| formula | space group | case | functional | calculated band gap [eV] | measured |
|---|---|---|---|---|---|
| Ge5 O16 Si3 | P1, triclinic | - | HSE12 | 6.48 | - |
| Au2 Cd1 La1 Zn2 | P-3m1, trigonal | - | r2SCAN | 0.00 | - |
| P1 Se1 U1 | P4/nmm, tetragonal | +2.4% uniaxial strain along [001], other dimensions held | r2SCAN | 0.00 | - |
| Ba1 Br6 La1 Na1 | P3, trigonal | +1% biaxial strain in the (0001) plane, other dimensions held | M08-HX | 7.07 | - |
| Hf1 Ni3 P4 Pd1 Ti2 | Pm, monoclinic | on the lattice of HfTi2PdNi3As4 | HSE03 | 0.00 | - |
| Ca1 O4 Sn1 Sr1 | Cmcm, orthorhombic | - | HLE16 | 3.30 | - |
| β-acetonitrile (C2H3N) | Cmc21, orthorhombic | +4.5% uniaxial strain along [010], other dimensions held | HSE06+D3 | 8.22 | - |
| Ga2 Rh1 | P4/mmm, tetragonal | - | HSE06 | 0.00 | - |
| Ca1 Ge1 Pd1 Sn1 | R3m, rhombohedral | - | vdW-DF2 | 0.00 | - |
| C6H10Cl4N4Ni | P-1, triclinic | on the lattice of C6H10Cl4N4Pt | optB88-vdW | 0.76 | - |
| Gd1 Sn1 | Pm-3m, cubic | on the lattice of LaSn | PBEsol+SOC | 0.00 | - |
| SrMg2Ir4Si4 | I-42m | at 5 GPa | HSE06 | 0.00 | - |
| C32H30O8S2 | P-1 | at 0.5 GPa | HSE06+D3(BJ) | 1.19 | - |
| Pt5 S1 Se8 Te1 | P3m1, trigonal | +2% biaxial strain in the (0001) plane | MN12-SX | 0.00 | - |
| As1 Ba2 Na3 Sb2 Sr1 | Amm2, orthorhombic | - | SCAN | 1.21 | - |
| Hf2 Te1 | Cmcm, orthorhombic | - | r2SCAN | 0.00 | - |
| Ag3 In2 Sn2 | I4mm, tetragonal | +2% biaxial strain in the (001) plane, other dimensions held | PBEsol | 0.00 | - |
| Au2 Sb1 Sn1 | Pmc21, orthorhombic | - | HSE06 | 0.00 | - |
| Al1 Hf1 N6 Zr4 | C2/m, monoclinic | -1% biaxial strain in the (001) plane | HSE06 | 0.00 | - |
| scotlandite (PbSO3) | - | - | HSE06@PBE | 4.36 | - |
| YNiAlGa | Cmc21 | - | SCAN | 0.00 | - |
| CTe2 | Pnma | - | r2SCAN+D3(BJ) | 0.88 | - |
| MgCd3ZnS3Se2 | Cm | Cm order with 42% unlike pairs | HSE06 | 2.15 | - |
| As2 Ge1 Te4 | R-3m, rhombohedral | -0.5% biaxial strain in the (0001) plane | rev-vdW-DF2 | 0.17 | - |
| Mn1 Ru1 | P4/mmm, tetragonal | - | MVS | 0.00 | - |
| Fe1 In1 Rh2 | Fm-3m, cubic | - | SOGGA | 0.00 | - |
| B1 Mg3 N3 | P4/mmm, tetragonal | +0.75% biaxial strain in the (100) plane | M11 | 6.23 | - |
| Co1 Mo2 Rh1 | P4/mmm, tetragonal | - | BLYP | 0.00 | - |
| As2 Na5 Rb1 | Immm, orthorhombic | +0.5% biaxial strain in the (010) plane | HSE06 | 0.36 | - |
| Nb1 S8 Ta2 Ti1 | P2/m, monoclinic | - | HSE06+D3(BJ) | 0.00 | - |
| β-InSe | - | - | B3PW91 | 1.58 | band gap = 1.34 eV (as the energy of the lowest free exciton, at 17 K, by optical absorption, on a single crystal) |
| Ag4Ni4Bi | I4/mmm | - | PBEsol+DMFT | 0.00 | - |